Computed values

Calculations on NbNi6Cd (space group P4/mmm) with PBEsol yield a V/N of 12.1 Å³/atom.
With HISS, we obtain for Sc2PBi (space group P63/mmc, no. 194) a V/N of 22.5 Å³/atom.
Calculations on V2Te (space group I4/mmm, no. 139) with LDA yield a V/N of 15.4 Å³/atom.
Calculations on La3CuGeSe7 (space group P63, no. 173) with HISS+SOC yield a V/N of 25.7 Å³/atom. As measured, La3CuGeSe7 (P63) has a volume of 25.46 Å³/atom (diffraction).